Calculated properties

Compound  Symmetry  Case  Functional  Remark  Result  observed
HfNbCN  P3m1  O substituting for N, 1 in 9  PBEsol  -  DOS near EF (about ±0.4 eV) 0.221 states/eV per atom  -
ordered AlP0.2As0.6Sb0.2  R3m  point defect V_{Al}^{×} (next to 4 As), vs. pure elements, 40 atoms/cell  LAK  doubtful: it includes the strain energy of another functional's geometry  E_f 3.6 eV  -
FeCoB2 (010) surface  Amm2  7.2-Å-thick slab  PBE  -  work function 4.8 eV  -
KBrF6 (11-20) surface  R-3  3.8-Å-thick slab  LDA  -  E_vac − E_VBM 8.9 eV  -
Al3Ni  Pm-3m  -  PBE  -  polycrystalline transverse sound velocity 2.982 km/s; Debye characteristic temperature from elastic data 412.3 K  -
rock-salt InN (110) surface  -  6.6-Å-thick slab  PBEsol  -  mean distance to the closest neighbouring atom 2.214 Å; z_max − z_min of the slab's atomic positions 4.825 Å; shortest interatomic contact 2.184 Å  -
ordered Sc2Hf0.5Zr0.5O5  Pm  point defect Hf_{i}^{×}, vs. pure elements, 32 atoms/cell  SevenNet-0 (machine-learned potential)  -  E_f 2.3 eV  -
ordered Cs1.5K0.5Se3  Cm  -  PET-MAD-S 1.6 (machine-learned potential)  -  G_VRH 6.29 GPa; Young's modulus (Voigt–Reuss–Hill average) 16.07 GPa; Γ-point frequency of the computational cell's topmost phonon branch 249.6 cm^-1; enthalpy of mixing ΔH_mix from the Cmc21 end members Cs2Se3 and K2Se3 17.52 meV atom⁻¹; ν_VRH 0.277; polycrystalline P-wave velocity 2.246 km/s  -
ordered ScGa0.5Al0.5S3  R3  point defect V_{S}^{×} (site 2 of 2), vs. pure elements, 30 atoms/cell  r²SCAN  doubtful: it includes the strain energy of another functional's geometry  E_f 2.4 eV  -
bronze-phase TiO2 (110) surface  -  7.1-Å-thick slab  PBEsol  -  surface energy γ 0.6 J/m^2  TiO2 (rutile, P42/mnm): mean surface energy = 2.2 J/m² (anhydrous surface)
ordered Hf0.5Zr0.5SnS4  Pm  two-dimensional (2D) nanosheet, 2 ML  r²SCAN+D3(BJ)  -  electron affinity (EA) 5.3 eV  -
PdNiGeSi  Pmn21  -  PBEsol  -  DOS near EF (about ±0.2 eV) 0.258 states/eV per atom  -
TaVP2 (100) surface  Imm2  6.5-Å-thick slab  PET-OMat-S (machine-learned potential)  -  surface energy γ 2.5 J/m^2  -
HCaOCl  P63mc  point defect P_{O}, doped with 25% phosphorus  PBE  doubtful: the moment doesn't fit the electron count, so bands are partly filled on this k-mesh  M_tot per cell 0.750 Bohr magnetons; largest local spin magnetic moment μ_spin 0.316 Bohr magnetons  -
TiCr3Al2C2  P3m1  point defect Nb_{Cr} (site 3 of 3), doped with 16.7% niobium  PBE  -  DOS near EF (about ±0.4 eV) 0.674 states/eV per atom  -
HfSnS4  P3m1  -  HSE06@PBE  -  calculated largest eigenvalue gap in the neighborhood of the Fermi level 1.910 eV; calculated HOMO-LUMO gap 1.910 eV  -
tetragonal BaWO4 (001) surface  -  6.5-Å-thick slab  rSCAN  -  calculated energy gap 4.9 eV  -
IrSbTe (100) surface  Pca21  6.4-Å-thick slab  PBE  -  E_vac − E_VBM 4.8 eV  -
Ni2ZnGa  -  (110) film, about 8 Å thick, with Pb for the outermost Ga  PBEsol  -  DOS near EF (about ±0.2 eV) 0.586 states/eV per atom  -
SbPO4  P21/m  two-dimensional (2D) nanosheet, 2 ML  PBE+D3(BJ)  -  electron affinity (EA) 2.4 eV  -
NiCoIrSi6  Imm2  -  MACE-MPA-0 (machine-learned potential)  -  K0 171 GPa  -
Mg3ZnCd2Te6  Cm  -  PET-OMat-S (machine-learned potential)  -  G_VRH 13.37 GPa; Young's modulus (Voigt–Reuss–Hill average) 35.57 GPa; Γ-point frequency of the computational cell's topmost phonon branch 245.9 cm^-1; enthalpy of mixing ΔH_mix from the R3m end members MgCdTe2 and MgZnTe2 -2.027 meV atom⁻¹; ν_VRH 0.330; polycrystalline P-wave velocity 3.398 km/s  -
TaSiC2  P3m1  point defect V_{Si}^{×} (site 1 of 3), vs. pure elements, 36 atoms/cell  PBE  -  E_f 3.3 eV  -
Nb2CN (100) surface  Imm2  8.9-Å-thick slab  PBEsol  -  calculated energy gap 0.0 eV  -
CdCl2  P-4m2  -  r²SCAN+D3(BJ)  -  electron effective mass m* 0.37 m₀  -
O3-type NaCrS2  -  point defect V_{Cr}^{×}, supercell size: 28 atoms  mBJ  -  calculated largest eigenvalue gap in the neighborhood of the Fermi level 1.313 eV; calculated HOMO-LUMO gap 0.000 eV  -
ordered GeZr0.5Ti0.5O4  C222  -  PBEsol  -  enthalpy of formation -2.5 eV/atom  -
petříčekite (CuSe2)  -  (010) facet, 12.2-Å-thick slab  PBE  -  calculated energy gap 0.0 eV  bulk CuSe2 (Pa-3): band gap = 0 eV (a metal, no gap)
CsK3Cl4  Pm-3m  -  PBEsol  -  calculated largest eigenvalue gap in the neighborhood of the Fermi level 4.497 eV; calculated HOMO-LUMO gap 4.497 eV  -
CdSe  -  film with its surfaces parallel to the (110) planes, approximately 13 Å thick  PBE  -  electron affinity (EA) 4.6 eV  -
3R-NbS2  R3m  sheet, 4 layers  PBE+D3(BJ)  -  cleavage energy Ecl 0.6 J/m^2  -
ordered InGa0.5Al0.5O3  R3  point defect Ga_{In}^{×} (site 1 of 2), vs. pure elements, 40 atoms/cell  SevenNet-l3i5 (machine-learned potential)  -  E_f -0.4 eV  -